Simulation summary

GdN₂Sc (space group R-3m, rhombohedral) by Meep, on r²SCAN → wire-grid extinction ratio at 193 nm 33.9 dB, wire-grid transmittance at 193 nm 25 %
As₂Be₆Se₃ (space group I-4m2, tetragonal), bands: hse06, direction: fastest, kelvin: 300, field: 100, length: 50 by ensemble Monte Carlo (on r²SCAN's valleys corrected by HSE06) → maximum drift velocity of electrons 1.63 10⁷ cm/s, field at which electrons reach 90% of their maximum velocity 58 kV/cm, fall of the electrons' velocity between the field of its maximum and twice that field 16 %, drift velocity of electrons at 100 kV/cm 1.63 10⁷ cm/s, mean energy of electrons at 100 kV/cm 0.126 eV, mean velocity of electrons over their first 50 nm at 100 kV/cm 1.63 10⁷ cm/s
Al₃Li₄NbO₈ (space group R3m, rhombohedral) by r2SCAN → bulk modulus 157 GPa
AgBiSe₃Sn (space group P3m1, trigonal) by r²SCAN+rVV10 → shear modulus 18 GPa, Young's modulus 48 GPa
AlB₄Mg₂O (space group R-3m, rhombohedral) by r2SCAN → volume 9.0 Å³ per atom
Li4Mg2GaAl (space group Cmm2) by phonons alone in r²SCAN, at 300 K → mean free path of electrons at 300 K in r2SCAN 14.5 nm
B₁₀Nb₂Y₂Zr (space group P6mm, hexagonal) by r2SCAN → shear modulus 219 GPa, Young's modulus 498 GPa
Mo₂Na₂O₁₂TlW₂ (space group P-4m2, tetragonal) by r2SCAN → density 7.11 g/cm³, energy above competing phases 65 meV/atom, cohesive energy 5.55 eV/atom, states at Fermi level 0.19 per eV per atom
K2SnSi3O9·H2O (space group P21/c) by G0W0@r²SCAN (with r²SCAN's spin-orbit coupling added) → calculated least direct gap by G0W0 with spin-orbit coupling 7.59 eV, calculated excess of the least direct gap over the band gap by G0W0 with spin-orbit coupling 0.03 eV
Cs₂HfN₃OTa (space group Pbca, orthorhombic) by r2SCAN → formation energy -1.59 eV per atom
MgS₂V (space group R-3m, rhombohedral), temperature: 300, mass of: Mg, mass: 50.9 by Boltzmann equation in r²SCAN+rVV10, with Mg's mass set to 50.9 (remark: without scattering by spins) → mean lattice thermal conductivity at 300 K by the Boltzmann equation in r2SCAN, with one element's mass changed 9.57 W/(m K), lattice thermal conductivity in its best direction at 300 K by the Boltzmann equation in r2SCAN, with one element's mass changed 10.16 W/(m K), lattice thermal conductivity in its worst direction at 300 K by the Boltzmann equation in r2SCAN, with one element's mass changed 9.27 W/(m K), ratio of the best direction's lattice thermal conductivity to the worst's at 300 K by the Boltzmann equation in r2SCAN, with one element's mass changed 1.10, mean lattice thermal conductivity with one isotope of each element at 300 K by the Boltzmann equation in r2SCAN, with one element's mass changed 9.81 W/(m K), lattice thermal conductivity along a at 300 K by the Boltzmann equation in r2SCAN, with one element's mass changed 9.27 W/(m K)
WRe8C (space group P-6m2) by r2SCAN → formation energy 0.04 eV per atom
AuInO₂ (space group R-3m, rhombohedral), temperature: 300 by r2SCAN → lattice thermal conductivity in its best direction at 300 K by the Boltzmann equation in r2SCAN 35.33 W/(m K), mean lattice thermal conductivity with one isotope of each element at 300 K by the Boltzmann equation in r2SCAN 25.45 W/(m K), share of the heat-carrying phonons' scattering that is by four-phonon collisions at 300 K by the Boltzmann equation in r2SCAN 15.0 %, free path beyond which half of the heat is carried at 300 K by the Boltzmann equation in r2SCAN 86.9 nm, lattice thermal conductivity along a at 300 K by the Boltzmann equation in r2SCAN 20.47 W/(m K), lattice thermal conductivity along b at 300 K by the Boltzmann equation in r2SCAN 20.47 W/(m K)
Mo₂B (dimolybdenum boride) (space group Fddd, orthorhombic), (101) surface by r2SCAN → work function 4.65 eV
N₄W₂Zr (space group P-31m, trigonal), (10-11) surface by r2SCAN → work function 3.49 eV
HfO₂ (hafnium dioxide) (space group C2/m, monoclinic) by G0W0 with the Bethe-Salpeter equation (from r²SCAN) → calculated optical gap by G0W0 and the Bethe-Salpeter equation 5.85 eV, energy of the lowest direct exciton by G0W0 and the Bethe-Salpeter equation 5.85 eV, calculated binding energy of the exciton that the optical gap counts 0.63 eV; vs measured: HfO2 (monoclinic, P21/c): band gap = 5.8 eV
PdSi₆₄ (space group P-43m, cubic) by an optimally tuned hybrid with spin-orbit coupling → calculated band gap 1.11 eV
GeSnTe₂Zr₂ (space group P4/nmm, tetragonal) by r2SCAN → formation energy -0.81 eV per atom
Ca3Al2O6 (space group I4/mmm) by r²SCAN+rVV10 → volume 11.4 Å³ per atom; vs measured: Ca3Al2O6 (Pm-3m): volume = 13.43 Å³/atom (diffraction)
VCoGe (space group Pnma) by r2SCAN → formation energy -0.28 eV per atom
TaOCl3 (space group P63/m) by r²SCAN+rVV10 → volume 26.7 Å³ per atom
kyanite (Al₂O₅Si), (001) surface by r2SCAN → ionization energy 7.46 eV
Li4La3Pt4 (space group Immm) by r2SCAN → density 9.08 g/cm³, energy above competing phases 23 meV/atom, cohesive energy 4.56 eV/atom, states at Fermi level 0.52 per eV per atom
Al₅O₁₈RhTe₃ (space group Cmm2, orthorhombic), (010) surface by r2SCAN (remark: may be polar) → surface energy 1.52 J/m²
Ge4Si5O18 (space group C2/c) by r2SCAN (remark: without LO-TO splitting) → highest zone-center phonon 1206 cm⁻¹
Li₃MgPt₄Te₄ (space group P-43m, cubic) by r²SCAN+rVV10 → bulk modulus 92 GPa
LaCuSnTe (space group P4/nmm) by PBEsol → calculated band gap 0.00 eV
AgIn₆Se₇ (space group R-3, rhombohedral) by PBEsol → volume 23.5 Å³ per atom
Al₃LaPt (space group I4mm, tetragonal) by r2SCAN → density 6.75 g/cm³, energy above competing phases -17 meV/atom, cohesive energy 5.00 eV/atom, states at Fermi level 0.48 per eV per atom
FeB-type hafnium monosilicide by r2SCAN → bulk modulus 159 GPa
Cd₂HgS₃ (space group I-4m2, tetragonal) by HSE06 → calculated least direct gap 1.50 eV
Ge₃Ni₁₀O₁₆ (space group R-3m, rhombohedral) by r²SCAN+U (remark: the magnetic order is undecided) → largest atomic moment 1.71 μB, magnetisation 0.33 T, lead of parallel spins over the best other order -59 meV per magnetic atom